{"formula": "cubic Ra2PbTiO6", "sg": "Fm-3m, #225", "xc": "HSE06 hybrid DFT", "calculated E_gap [eV]": 2.63}
{"formula": "monoclinic LiNb3O8", "sg": "P21/c, #14", "xc": "r2SCANh", "calculated E_gap [eV]": 4.48, "observed": "band gap = 3.76 eV (powder, diffuse reflectance)"}
{"formula": "B-Nb2O5", "sg": "C2/c, #15", "xc": "r2SCAN+rVV10", "calculated E_gap [eV]": 3.07, "observed": "Nb2O5 (amorphous): band gap = 3.4 eV"}
{"formula": "RbBaBi", "sg": "P-62m", "xc": "r2SCAN meta-GGA", "calculated E_gap [eV]": 0.50}
{"formula": "tetragonal Ru2TiSn", "sg": "I4/mmm, #139", "xc": "HSE06 hybrid DFT", "calculated E_gap [eV]": 0.99}
{"formula": "cuprite (Cu2O)", "xc": "HSE06 hybrid DFT", "calculated E_gap [eV]": 2.03, "observed": "band gap = 2.02 eV"}
{"formula": "cubic KLuMg6S8", "sg": "Fm-3m, #225", "xc": "HSE06 hybrid DFT", "calculated E_gap [eV]": 3.28}
{"formula": "trigonal ZnAlNOF6", "sg": "P3, #143", "xc": "HSE06+D3", "calculated E_gap [eV]": 5.03}
{"formula": "orthorhombic CuAlSeS", "sg": "I212121, #24", "xc": "r2SCAN meta-GGA", "calculated E_gap [eV]": 1.82}
{"formula": "NaGeB6", "sg": "Cmce", "xc": "HSE06 hybrid DFT", "calculated E_gap [eV]": 3.11}
{"formula": "Al2Si5As2", "sg": "P3m1", "xc": "r2SCAN meta-GGA", "calculated E_gap [eV]": 0.07}
{"formula": "AlBO3", "sg": "C2/c", "xc": "HSE06 hybrid DFT", "calculated E_gap [eV]": 8.58}